According to MACE-MPA-0 (machine-learned potential), MgRh2B2 (I4/mmm) has a C44 of 78.25 GPa, a νH of 0.281, a polycrystalline P-wave velocity of 6.014 km s⁻¹, a polycrystalline transverse sound velocity of 3.319 km s⁻¹ and an elastic Debye temperature θD of 484.1 K. According to HSE06+D3(BJ), Br6 V1 Zr1 (P-31m) has a C44 of 4.57 GPa, a highest Gamma-point phonon wavenumber of the calculated cell of 290.3 cm-1, a maximum local spin moment of 2.569 Bohr magnetons and a νH of 0.258. At the PET-OMat-S (machine-learned potential) level, Nb5TiCN5 (P3m1) shows a C44 of 164.3 GPa, a νH of 0.235, a polycrystalline P-wave velocity of 8.527 km s⁻¹, a polycrystalline transverse sound velocity of 5.017 km s⁻¹ and an elastic Debye temperature θD of 743.8 K. At the PET-MAD-S 1.6 (machine-learned potential) level, Ag1 Pd2 W1 (P4/mmm) shows a C44 of 81.36 GPa, a νH of 0.312, a polycrystalline P-wave velocity of 4.332 km s⁻¹, a polycrystalline transverse sound velocity of 2.263 km s⁻¹ and an elastic Debye temperature θD of 301.3 K. At the BEEF-vdW level, Al3 As1 In1 Sb3 (P3m1) shows a C44 of 21.15 GPa, a νH of 0.271, an empirical-model Hv of 3.800 GPa, a polycrystalline P-wave velocity of 4.287 km s⁻¹, a polycrystalline transverse sound velocity of 2.405 km s⁻¹ and an elastic Debye temperature θD of 255.5 K. According to r2SCAN, Cd3 Nb1 (Pm-3m) has a C44 of 67.74 GPa, a νH of 0.287, a polycrystalline P-wave velocity of 4.397 km s⁻¹, a polycrystalline transverse sound velocity of 2.405 km s⁻¹ and an elastic Debye temperature θD of 296.4 K. According to PET-OMat-S (machine-learned potential), Au6 Ga1 Hf1 (P4/mmm) (remark: doubtful: it relaxed to a cell whose proportions differ from the given one's by over 8%) has a C44 of 25.53 GPa, a νH of 0.460, a polycrystalline P-wave velocity of 2.775 km s⁻¹, a polycrystalline transverse sound velocity of 0.759 km s⁻¹ and an elastic Debye temperature θD of 97.78 K. At the SevenNet-l3i5 (machine-learned potential) level, Al3 Ni2 Sr1 (P6/mmm) shows a C44 of 53.39 GPa, a νH of 0.323, a polycrystalline P-wave velocity of 5.311 km s⁻¹, a polycrystalline transverse sound velocity of 2.714 km s⁻¹ and an elastic Debye temperature θD of 349.5 K. At the SevenNet-l3i5 (machine-learned potential) level, Ag5 Ga1 Sr1 (I-4m2) shows a C44 of 15.53 GPa, a νH of 0.406, a polycrystalline P-wave velocity of 3.177 km s⁻¹, a polycrystalline transverse sound velocity of 1.263 km s⁻¹ and an elastic Debye temperature θD of 155.3 K. At the PET-OMat-S (machine-learned potential) level, Au1 Ba1 (R-3m) shows a C44 of 4.53 GPa, a νH of 0.375, a polycrystalline P-wave velocity of 2.148 km s⁻¹, a polycrystalline transverse sound velocity of 0.960 km s⁻¹ and an elastic Debye temperature θD of 93.16 K. At the MACE-MPA-0 (machine-learned potential) level, Ta3C2S (P63/mmc) shows a C44 of 104.4 GPa, a νH of 0.331, a polycrystalline P-wave velocity of 5.593 km s⁻¹, a polycrystalline transverse sound velocity of 2.814 km s⁻¹ and an elastic Debye temperature θD of 402.7 K. At the MACE-MPA-0 (machine-learned potential) level, GaGeSb (R-3m) shows a C44 of 16.08 GPa, a νH of 0.317, an empirical-model Hv of 3.060 GPa, a polycrystalline P-wave velocity of 3.805 km s⁻¹, a polycrystalline transverse sound velocity of 1.969 km s⁻¹ and an elastic Debye temperature θD of 216.2 K. According to PET-OMat-S (machine-learned potential), Ca1 Se6 Sr1 (P-4) has a C44 of 16.69 GPa, a νH of 0.282, a polycrystalline P-wave velocity of 3.551 km s⁻¹, a polycrystalline transverse sound velocity of 1.957 km s⁻¹ and an elastic Debye temperature θD of 220.6 K. At the MACE-MPA-0 (machine-learned potential) level, Au1 Ge1 P2 (I-42d) shows a C44 of 28.72 GPa and a νH of 0.354. At the PET-OMat-S (machine-learned potential) level, Sr2NBr (R3m) shows a C44 of 17.20 GPa, a νH of 0.261, a polycrystalline P-wave velocity of 4.080 km s⁻¹, a polycrystalline transverse sound velocity of 2.320 km s⁻¹ and an elastic Debye temperature θD of 262.3 K. At the SevenNet-0 (machine-learned potential) level, Mo2 N4 Ta1 W1 (P-3m1) shows a C44 of 85.87 GPa, a νH of 0.363, a polycrystalline P-wave velocity of 6.543 km s⁻¹, a polycrystalline transverse sound velocity of 3.036 km s⁻¹ and an elastic Debye temperature θD of 465.1 K. At the PET-OMat-S (machine-learned potential) level, S2 Sn1 Sr1 (R-3m) shows a C44 of 39.68 GPa, a νH of 0.260, a polycrystalline P-wave velocity of 4.608 km s⁻¹, a polycrystalline transverse sound velocity of 2.624 km s⁻¹ and an elastic Debye temperature θD of 289.9 K. At the PET-OMAD-S (machine-learned potential) level, scheelite SrWO4 shows a C44 of 29.90 GPa, a νH of 0.310, a polycrystalline P-wave velocity of 4.130 km s⁻¹, a polycrystalline transverse sound velocity of 2.166 km s⁻¹ and an elastic Debye temperature θD of 296.3 K. According to MACE-MPA-0 (machine-learned potential), Be1 Cd4 Se5 (I-4) has a C44 of 23.62 GPa, a νH of 0.335, a polycrystalline P-wave velocity of 3.593 km s⁻¹, a polycrystalline transverse sound velocity of 1.792 km s⁻¹ and an elastic Debye temperature θD of 199.6 K. At the PBEsol level, akimotoite (MgSiO3) (R-3) shows a C44 of 102.7 GPa, a highest Gamma-point phonon wavenumber of the calculated cell of 776.0 cm-1, a νH of 0.242, a polycrystalline P-wave velocity of 9.901 km s⁻¹, a polycrystalline transverse sound velocity of 5.773 km s⁻¹ and an elastic Debye temperature θD of 922.2 K. Experimentally, it has a C44 of 104 GPa (single crystal, Brillouin spectroscopy at room conditions), a Poisson's ratio of 0.24 (akimotoite), a longitudinal speed of sound of 10.11 km/s (ilmenite, 298 K, isotropic aggregate (VRH)), a transverse speed of sound of 5.89 km/s (akimotoite) and a Debye temperature of 943 K (ilmenite, 298 K, from elastic constants, from room-temperature elastic moduli). At the PET-OMat-S (machine-learned potential) level, Al1 Ga2 P1 Sb2 (P3m1) shows a C44 of 27.68 GPa, a νH of 0.249, an empirical-model Hv of 4.839 GPa, a polycrystalline P-wave velocity of 4.581 km s⁻¹, a polycrystalline transverse sound velocity of 2.647 km s⁻¹ and an elastic Debye temperature θD of 292.8 K. At the SevenNet-l3i5 (machine-learned potential) level, As1 Ca1 Rh1 (P-6m2) shows a C44 of 26.63 GPa, a νH of 0.387, a polycrystalline P-wave velocity of 4.335 km s⁻¹, a polycrystalline transverse sound velocity of 1.860 km s⁻¹ and an elastic Debye temperature θD of 226.1 K. According to PET-MAD-S 1.6 (machine-learned potential), Ag1 Au5 Zn2 (I4/mmm) has a C44 of 30.38 GPa, a νH of 0.420, a polycrystalline P-wave velocity of 2.955 km s⁻¹, a polycrystalline transverse sound velocity of 1.096 km s⁻¹ and an elastic Debye temperature θD of 144.8 K. According to HISS, Ga1 Rh1 Ru1 Sc1 (F-43m) has a C44 of 87.21 GPa, a νH of 0.295, a polycrystalline P-wave velocity of 5.910 km s⁻¹, a polycrystalline transverse sound velocity of 3.187 km s⁻¹ and an elastic Debye temperature θD of 432.9 K. According to SevenNet-l3i5 (machine-learned potential), As2 Cs1 Na3 Rb2 (R-3m) has a C44 of 6.81 GPa, a highest Gamma-point phonon wavenumber of the calculated cell of 245.8 cm-1, a νH of 0.324, a polycrystalline P-wave velocity of 2.694 km s⁻¹, a polycrystalline transverse sound velocity of 1.374 km s⁻¹ and an elastic Debye temperature θD of 134.5 K. According to PET-MAD-S 1.6 (machine-learned potential), Cu1 In5 (P-3m1) has a C44 of 1.90 GPa, a νH of 0.478, a polycrystalline P-wave velocity of 2.476 km s⁻¹, a polycrystalline transverse sound velocity of 0.508 km s⁻¹ and an elastic Debye temperature θD of 60.61 K. According to PET-MAD-S 1.6 (machine-learned potential), Sc3Pt2 (P-3m1) has a C44 of 51.38 GPa, a νH of 0.332, a polycrystalline P-wave velocity of 4.356 km s⁻¹, a polycrystalline transverse sound velocity of 2.187 km s⁻¹ and an elastic Debye temperature θD of 267.7 K. At the SevenNet-l3i5 (machine-learned potential) level, Pd2InGa (P4/mmm) shows a C44 of 20.75 GPa, a νH of 0.453, a polycrystalline P-wave velocity of 3.699 km s⁻¹, a polycrystalline transverse sound velocity of 1.087 km s⁻¹ and an elastic Debye temperature θD of 144.8 K. At the MACE-MPA-0 (machine-learned potential) level, Ca1 Mn1 P2 V1 (I-4m2) (remark: doubtful: it relaxed to a cell whose proportions differ from the given one's by over 8%) shows a C44 of 26.34 GPa, a νH of 0.270, a polycrystalline P-wave velocity of 4.682 km s⁻¹, a polycrystalline transverse sound velocity of 2.627 km s⁻¹ and an elastic Debye temperature θD of 341.1 K. At the PBEsol level, Cd4 Se5 Te1 Zn2 (P3m1) shows a C44 of 14.26 GPa, a νH of 0.357, a polycrystalline P-wave velocity of 3.616 km s⁻¹, a polycrystalline transverse sound velocity of 1.703 km s⁻¹ and an elastic Debye temperature θD of 190.0 K. According to PET-OMat-S (machine-learned potential), S1 Sc2 Se1 (R3m) has a C44 of 64.78 GPa, a νH of 0.248, a polycrystalline P-wave velocity of 6.065 km s⁻¹, a polycrystalline transverse sound velocity of 3.513 km s⁻¹ and an elastic Debye temperature θD of 433.6 K. According to PET-OMat-S (machine-learned potential), WVTiC3 (P-6) has a C44 of 108.6 GPa, a νH of 0.281, a polycrystalline P-wave velocity of 7.493 km s⁻¹, a polycrystalline transverse sound velocity of 4.137 km s⁻¹ and an elastic Debye temperature θD of 634.5 K.